HfNF [F4̄3m], uniaxially strained by -3.6% along [111], zero transverse strain by DFT-PBEsol (remark: without LO-TO splitting) → top zone-centre optical mode 581 cm^-1
Li2NbBiO6 [R3] by DFT-PBEsol (remark: without LO-TO splitting) → top zone-centre optical mode 714 cm^-1
B2 MnPd [Pm3̄m] by DFT-PBEsol (remark: not the ground state; without LO-TO splitting) → top zone-centre optical mode 207 cm^-1
LiAlO₂ [P6₃/mmc] by DFT-PBE (remark: without LO-TO splitting) → top zone-centre optical mode 956 cm^-1
HfNiSi [F-43m], -2.25% biaxial strain in the (001) plane, other dimensions held by DFT-PBE (remark: without LO-TO splitting) → top zone-centre optical mode 329 cm^-1
HfSeTe, 2D form, strained +1.2% along both in-plane axes by PET-OMAD-S (machine-learned potential) (remark: without LO-TO splitting) → top zone-centre optical mode 203 cm^-1
2H-CuInO₂ [P6₃/mmc], under +1.2% shear between [112̄0] and [0001] by PET-OMAD-S (machine-learned potential) (remark: without LO-TO splitting) → top zone-centre optical mode 706 cm^-1; vs measured: unstrained CuInO2 (3-layer polytype, R-3m): highest zone-centre phonon 678 cm⁻¹ (powder, Raman)
2H-CuGaO2 [P63/mmc], +0.8% biaxial strain in the (0001) plane by MACE-MPA-0+D3(BJ) (machine-learned potential) (remark: without LO-TO splitting) → top zone-centre optical mode 683 cm^-1; vs measured: unstrained CuGaO2 (rhombohedral delafossite, R-3m): highest zone-centre phonon 729 cm⁻¹ (Raman spectroscopy)